{"formula": "rutile TiO2", "sg": "P42/mnm", "case": "-0.75% biaxial strain in the (001) plane", "xc": "MACE-MPA-0+D3(BJ) (machine-learned potential)", "volume [A^3/atom]": 10.4, "measured": "unstrained TiO2 (P42/mnm): volume 10.41 Å³/atom (diffraction)"}
{"formula": "Ti2TaNbRu4", "sg": "P4/mmm, No. 123", "xc": "PET-OMat-S (machine-learned potential)", "volume [A^3/atom]": 15.4}
{"formula": "Al3GaSb4", "sg": "P-43m", "xc": "PBE", "volume [A^3/atom]": 30.4}
{"formula": "CrFeCo3Cu3", "sg": "P-4m2", "xc": "MACE-MPA-0 (machine-learned potential)", "heat of formation [eV per atom]": 0.17}
{"formula": "molybdenum(IV) selenide", "case": "isolated sheet, ε = +1% along the shortest lattice translation, zero transverse strain", "xc": "PBEsol", "elastic strain energy [meV per atom]": 1.052, "in-plane uniaxial stress (+ tensile, − compressive) [N/m]": 1.140}
{"formula": "MnPdCoCu5", "sg": "Pmm2", "xc": "PET-OMat-S (machine-learned potential)", "bulk modulus B [GPa]": 139}
{"formula": "InGaO3 II", "xc": "PBEsol", "arithmetic mean of the Voigt and Reuss shear moduli [GPa]": 76.49, "VRH-averaged elastic modulus E [GPa]": 201.8, "polycrystalline Poisson's ratio ν (Hill average)": 0.320, "longitudinal wave velocity of the polycrystalline aggregate [km/s]": 6.567, "polycrystalline shear wave velocity [km/s]": 3.382, "θD from the mean sound velocity [K]": 498.8}
{"formula": "PdNi2", "sg": "P6_3/mmc, No. 194", "case": "5 GPa", "xc": "PBEsol", "D(E) averaged from about 0.2 eV below to about 0.2 eV above EF [states/eV per atom]": 1.960, "spin polarization around the Fermi energy [%]": -69.61, "maximum spin magnetic moment on a single atom [μB]": 0.638}